| Crystal | Symmetry | System | Method | Remark | Result | experimental value |
|---|---|---|---|---|---|---|
| CdZn6S7 | R3m | - | GGA-PBEsol | - | lowest optical-branch frequency at the BZ center (negative for an imaginary mode) 31.86 cm⁻¹; average high-frequency dielectric constant 6.173; κl,avg (300 K) 13.63 W/m-K; lattice thermal conductivity perpendicular to the c axis at 300 K 15.40 W/m-K; κph ∥ c at 300 K 10.11 W/m-K; isotopically pure lattice thermal conductivity κ_pure at 300 K, averaged over x, y and z 14.72 W/m-K | - |
| Cd₂Zn₃S₂Se₃ | Imm2 | +0.5% biaxial strain in the (001) plane | r²SCAN | - | distance from selenium to the furthest atom in its first coordination sphere 2.631 Å; (001) out-of-plane strain -0.634 % | - |
| barium strontium carbide Ba₃SrC₈ | C2 | - | r²SCAN | - | lowest optical-branch frequency at the BZ center (negative for an imaginary mode) 46.42 cm⁻¹ | - |
| titanium niobium nitride Ti₃NbN₄ | Pmm2 | - | GAM | doubtful: it includes the strain energy of another functional's geometry | ΔHf -0.66 eV atom⁻¹ | - |
| TaTi2Ru | P4/mmm | - | PET-OMat-S (machine-learned potential) | - | mean atomic volume 16.1 Å³/atom | - |
| magnesium yttrium hafnium oxide MgY₂HfO₆ | R-3 | on the lattice of MgLa2HfO6 | MACE-MPA-0 (machine-learned potential) | - | lowest optical-branch frequency at the BZ center (negative for an imaginary mode) 116.2 cm⁻¹ | - |
| Ru4RhPt | P-6m2 | - | HSE | doubtful: it includes the strain energy of another functional's geometry | ΔHf 0.03 eV atom⁻¹ | - |
| alpha-Pt₂Si | - | +2.4% biaxial strain in the (100) plane | r²SCAN | - | mean atomic volume 15.7 Å³/atom | unstrained Pt2Si (I4/mmm): volume = 15.49 Å³/atom (diffraction) |